Formula & Symmetry & Case & Theory & Remark & Result & expt. \\
\hline
ferroelectric cesium dihydrogen phosphate & - & - & GGA-PBE & - & softest optical mode frequency at q = 0 (negative if unstable) 16.18 cm-1; orientationally averaged electronic relative permittivity ε$_{r}$,∞ 2.328; long-wavelength index of refraction (isotropic average) 1.526 & CsH2PO4 (P21/m): refractive index 1.508 (at 589 nm, least principal value, optical microscopy) \\
tetragonal Na$_{2}$Cs$_{2}$OBr$_{2}$ & I4/mmm & on the lattice of Rb2Na2OBr2 & DFT-LDA & - & calculated minimum vertical band gap 0.270 eV & - \\
trigonal tungsten molybdenum nitride (W$_{3}$Mo$_{5}$N$_{8}$) & P$\bar{3}$m1 & -3% uniaxial strain along [1-100] & PET-OMat-S (machine-learned potential) & - & atomic volume 10.0 A^3/atom & - \\
tetragonal GaCuBSe$_{4}$ & I$\bar{4}$ & - & MACE-MPA-0 (machine-learned potential) & without LO-TO splitting & maximum zone-center phonon frequency (no LO-TO splitting) 489 cm-1 & - \\
monoclinic Pd$_{2}$Pt$_{2}$GeSi$_{3}$ & Pm & -0.5% biaxial strain in the (001) plane & GGA-PBE & - & atomic volume 15.6 A^3/atom & - \\
rock-salt TaC & Fm-3m & - & r²SCAN & - & density of states within about 0.2 eV of the Fermi energy 0.304 states/eV per atom; ⟨v$_{F}$⟩ 9.961 10⁵ m/s & - \\
monoclinic ZrO2 & P21/c & - & r2SCAN+rVV10 & - & atomic volume 11.7 A^3/atom & volume 11.72 Å³/atom (diffraction) \\
hexagonal lutetium cobalt germanide (LuCo$_{6}$Ge$_{6}$) & P6/mmm & - & PET-OMat-S (machine-learned potential) & - & atomic volume 13.4 A^3/atom & - \\
hexagonal gadolinium oxide & - & - & rigid-ion Morse (force field) & - & softest optical mode frequency at q = 0 (negative if unstable) 89.08 cm-1 & - \\
VMoO$_{5}$ (vanadyl molybdate) & - & two-dimensional crystal, +2% uniaxial strain in its plane, at right angles to a shortest lattice vector & r²SCAN & - & ionization potential 6.10 eV & - \\
orthorhombic zirconium titanium nitride (ZrTi$_{3}$N$_{4}$) & Cmmm & +1% uniaxial strain along [100] & CHGNet 0.3.0 (machine-learned potential) & - & atomic volume 10.4 A^3/atom & - \\
cubic SnMg$_{4}$SiO$_{8}$ & F$\bar{4}$3m & +3% biaxial strain in the (001) plane, other dimensions held & MACE-MPA-0 (machine-learned potential) & - & strain energy per atom 19.42 meV atom⁻¹; average in-plane stress (tensile positive) 8.816 GPa & - \\
delafossite CuInO$_{2}$ & - & at 1.5 GPa & GGA-PBEsol & - & conduction-band effective mass 0.49 m0 & - \\
Ba2ZrHfO6 & P4/mmm & - & GGA-PBEsol & - & calculated energy gap 3.17 eV & - \\
trigonal Mo$_{2}$WS$_{4}$Se$_{2}$ & P3m1 & +2.25% uniaxial strain along [1-100] & GFN1-xTB (tight binding) & doubtful: it relaxed to a cell whose proportions differ from the given one's by over 8% & reciprocal of the direction-averaged inverse hole effective mass 0.685 m0; strain energy per atom 4.083 meV atom⁻¹; stress along the uniaxial loading direction (positive for tension) 3.172 GPa & - \\
orthorhombic hafnium zirconium titanium oxide (HfZrTi$_{2}$O$_{8}$) & C222 & +1.6% uniaxial strain along [001] & GGA-PBEsol & doubtful & reciprocal of the direction-averaged inverse hole effective mass 2.505 m0 & - \\
rhombohedral Sc$_{2}$O$_{3}$ (scandium oxide) & R$\bar{3}$c & - & MACE-MPA-0 (machine-learned potential) & - & formation energy per atom -3.67 eV per atom & Sc2O3 (cubic, Ia-3): formation enthalpy -1908 kJ/mol (298 K) \\
tetragonal PbTiO$_{3}$ (lead titanate) & P4mm & - & r2SCAN+SOC & - & reciprocal of the direction-averaged inverse hole effective mass 0.520 m0 & - \\
CuAu-ordered GaInP$_{2}$ & - & - & revPBE+D3(BJ) & without LO-TO splitting & maximum zone-center phonon frequency (no LO-TO splitting) 346 cm-1 & GaInP2 (alloy, F-43m): highest zone-centre phonon 372 cm⁻¹ (infrared transmission) \\
orthorhombic FeGeSi & Cmmm & -2% biaxial strain in the (001) plane & GGA-PBEsol & - & density of states within about 0.4 eV of the Fermi energy 0.485 states/eV per atom; spin polarization near the Fermi level -28.80 %; maximum local spin moment 1.044 μ_B; average in-plane stress (tensile positive) -8.394 GPa & - \\
monoclinic Al$_{3}$B$_{5}$N$_{8}$ & Cm & -1% uniaxial strain along [100] & optB88-vdW & - & conduction-band effective mass 0.42 m0 & - \\
alpha-gallium oxide & R$\bar{3}$c & - & PBEsol+D3 & doubtful: it includes the strain energy of another functional's geometry & formation energy per atom -1.99 eV per atom & Ga2O3 (C2/m): formation enthalpy -1080 kJ/mol (298 K) \\
trigonal WSSe & P$\bar{3}$m1 & - & HSE06@PBE & - & calculated energy gap 1.18 eV & WSSe (P3m1): optical gap 1.84 eV (film, 1 layer, photoluminescence band centre) \\
monoclinic zirconium tantalum carbide (ZrTa$_{2}$C$_{3}$) & P2$_{1}$/m & -0.5% uniaxial strain along [001] & r²SCAN & - & density of states within about 0.4 eV of the Fermi energy 0.272 states/eV per atom; strain energy per atom 0.414 meV atom⁻¹; stress along the uniaxial loading direction (positive for tension) -2.343 GPa & - \\
monoclinic Sn$_{3}$S$_{2}$Se$_{4}$ & C2/m & - & r2SCAN+D3(BJ)-ATM & - & formation energy per atom -0.49 eV per atom & - \\
tetragonal Ge$_{3}$S$_{2}$Se & I4/mmm & - & GGA-PBE & - & atomic volume 21.0 A^3/atom & - \\
4H-zinc sulfide & - & -4.5% biaxial strain in the (0001) plane & GGA-PBE & - & strain energy per atom 40.95 meV atom⁻¹; average in-plane stress (tensile positive) -7.398 GPa & - \\
InGa3NSb3 & R3m & - & GGA-PBE & - & formation energy per atom 0.08 eV per atom & - \\
triclinic nickel metavanadate & - & - & GGA-PBEsol & - & distance from vanadium to the furthest atom in its first coordination sphere 1.989 Å & - \\
tetragonal barium zirconium hafnium oxide (Ba$_{3}$ZrHf$_{2}$O$_{9}$) & P4/mmm & - & GGA-PBEsol & doubtful & reciprocal of the direction-averaged inverse hole effective mass 1.204 m0 & - \\
tetragonal tin zinc telluride (SnZnTe$_{2}$) & I4/mcm & - & DFT-LDA & - & density of states within about 0.4 eV of the Fermi energy 0.471 states/eV per atom & - \\
orthorhombic TiSiO$_{4}$ (titanium orthosilicate) & F222 & - & GGA-PBEsol & - & arithmetic mean of the Voigt and Reuss shear moduli 23.26 GPa; Young's modulus (Voigt–Reuss–Hill average) 63.71 GPa; Poisson's ratio (Hill) 0.369; polycrystalline longitudinal sound velocity 6.952 km s⁻¹; v$_{t}$ (polycrystal) 3.164 km s⁻¹ & - \\